First-principles data

Crystal, Symmetry, System, expt., Method, Remark, Result
rhombohedral Al5As4In2P3, No. 160, "Si dopant on a P site (Si_P) (next to 4 Al), substituted fraction x = 1/9", -, hybrid DFT (HSE06), doubtful: it includes the strain energy of another functional's geometry, substitution energy 2.8 eV
clinopyroxene MgGeO3, C2/c, "Au substituting for Mg (site 2 of 2), 12.5% Au", "undoped MgGeO3 (Pbca): optical gap 5.68 eV (polycrystal, 295 K, diffuse reflectance)", hybrid DFT (HSE06), -, calculated widest gap near the Fermi level 2.105 eV; calculated gap between filled and empty levels 2.105 eV; net spin moment of the cell 1 μB; largest spin moment on one atom 0.554 μB
rhombohedral STeZn2, No. 160, "neutral S vacancy (V_S) (site 2 of 2), 32 atoms/cell", undoped ZnS0.5Te0.5 (alloy): band gap 2.36 eV, hybrid DFT (HSE06), -, calculated widest gap near the Fermi level 1.334 eV; calculated gap between filled and empty levels 1.334 eV
orthorhombic Mg5Sn2, No. 72, "(010) surface plane, 14.1 Å thick film", -, BLYP, doubtful: it includes the strain energy of another functional's geometry, surface energy 0.2 J/m²
hexagonal LaO3Sc, No. 187, "(11-20) surface plane, 17.8 Å thick film", -, TPSS, -, electron affinity 3.9 eV
orthorhombic CdO2Sn, No. 25, "neutral Cd antisite on the Sn site (Cd_Sn) (site 1 of 2), 24 atoms/cell", -, vdW-DF, doubtful: a label or description may not fit the structure that was computed, calculated gap between filled and empty levels 0.576 eV
orthorhombic Al8CuFeIr4, No. 47, -, -, DFT (r2SCAN), -, formation energy -0.7 eV per atom
YScSe2, R3m, "neutral Y vacancy, 28-atom cell, from the pure elements", -, DFT (r2SCAN), -, formation energy 1.4 eV
Y2ScNiCu2Al3, Amm2, "Au substituting for Cu, 1 in 8", -, r2SCAN+SOC, -, density of states within about 0.4 eV of the Fermi level 0.595 states/eV per atom
triclinic SSe9Sn3Ti2, No. 1, "neutral Sn vacancy (V_Sn) (site 2 of 3), 30 atoms/cell", -, optB88-vdW, -, density of states within about 0.4 eV of the Fermi level 0.426 states/eV per atom
monoclinic I3Y2, No. 12, "neutral I vacancy (V_I) (site 3 of 3), 30-atom supercell, I-rich conditions", -, HSE06+D3(BJ), doubtful: it includes the strain energy of another functional's geometry, formation energy 4.1 eV
ZrAuGaSn, Pmmm, "Zn substituting for Ga, 1 in 8", -, hybrid DFT (HSE06), doubtful: it includes the strain energy of another functional's geometry, substitution energy 0.0 eV